Calculated properties

Formula; Space group; System; Theory; Result; experiment
MnCu4Al5; P4/mmm; -; SevenNet-0 (machine-learned potential); atomic volume 13.3 Å^3/atom; -
Sc4PdAg2Ga; R-3m; -; r2SCAN-L; mean density of states in a window of roughly ±0.2 eV centred on E_F 0.810 states/eV per atom; -
HfV4C5; R-3m; -; GFN1-xTB (tight binding); atomic volume 9.3 Å^3/atom; -
NaCaPbNbO6; F-43m; -; HSE06; formation energy -2.08 eV/atom; -
C14H24Pb2; C2/m; -; HISS; theoretical E_g^dir 5.997 eV; -
Sn2Te3; R-3m; (0001) plane strained biaxially by +2.4%; rev-vdW-DF2; atomic volume 32.1 Å^3/atom; -
Hf3Si; Pmmn; -; r²SCAN; "ρ 12.20 g/cm^3; average nearest-neighbour interatomic distance 2.896 Å; unit-cell parameter a 4.826 Å; unit cell dimension b 5.800 Å; lattice parameter c 5.479 Å; average nearest-neighbor distance at the 12-coordinate Hf site 3.018 Å"; -
CaTiH4; R-3m; -; HSE06; theoretical bandgap energy 0.00 eV; -
MnCo2InN; P4/mmm; -1.6% uniaxial strain along [001]; GGA-PBEsol; "mean density of states in a window of roughly ±0.2 eV centred on E_F 1.169 states/eV per atom; spin polarization near E_F -23.66 %; largest on-site spin moment 1.661 Bohr magnetons; MAE (positive for easy axis) 0.019 meV per atom; K_u 0.275 MJ/m³; atomic orbital magnetic moment (most magnetic element) 0.039 Bohr magnetons"; -
PbZn6Te7; R3m; -; GGA-PBEsol; electron effective mass m* 0.86 m_e; -
CuCo5; Cmmm; +2.25% biaxial strain in the (100) plane; MACE-MPA-0 (machine-learned potential); "ΔE vs. the undeformed cell 7.355 meV per atom; direction-averaged in-plane stress σ_ip (positive for tension) 4.383 GPa"; -
C11H12FIN4O3; P1; -; HSE06+D3; atomic volume 10.1 Å^3/atom; volume = 10.30 Å³/atom (293 K, diffraction)